| Crystal | Symmetry | Case | expt. | Functional | Mean atomic volume [Å³/atom] |
|---|---|---|---|---|---|
| copper gallium disulfide (CuGaS2) | P3m1, #156 | - | CuGaS2 (I-42d): volume 18.75 Å³/atom (diffraction) | LDA | 18 |
| GaTa | Cmmm, #65 | -1.5% uniaxial deformation along [010] | - | rSCAN | 16 |
| Li2TaNbO6 | R3 | +1.2% biaxial strain in the (0001) plane | - | PBE | 11 |
| Pd2Ni2GeSi3 | Pm, #6 | - | - | PBEsol | 14 |
| In3Ga4Sb7 | R3m, #160 | - | - | PBEsol | 31 |
| MnP-type palladium monogermanide | Pnma, #62 | - | volume 15.75 Å³/atom (diffraction) | PBE | 17 |
| HfMoN2 | P-6, #174 | - | - | PW91 | 12 |
| Hf2ZrNbO8 | Pmm2, #25 | - | - | PBEsol | 11 |